Computed values

- ZrMnO4 [P21/c, monoclinic], 3 GPa: DFT-r2SCAN (remark: doubtful) hole mass (harmonic mean over directions) 2.596 m_e
- ε-Ni3N, uniaxial [1-100] strain of -0.5%: DFT-r2SCAN lattice constant a 4.557 Å, lattice constant c 4.250 Å, density 8.233 g/cm³, mean distance to the nearest neighbour 1.863 Å, shortest distance from Ni to its first shell of neighbours 1.862 Å, longest distance from Ni to its first shell of neighbours 1.866 Å [expt.: unstrained Ni3N (P6322): a = 4.594, c = 4.325 Å (powder X-ray diffraction); unstrained Ni3N (hexagonal, P6322): density 7.66 g/cm³]